compound & symmetry & theory & cell volume per atom [Å3/atom] & experiment \\
\hline
fluorite-type strontium dichloride & Fm-3m & DFT-r2SCAN & 28.5 & volume = 28.30 Å³/atom (diffraction) \\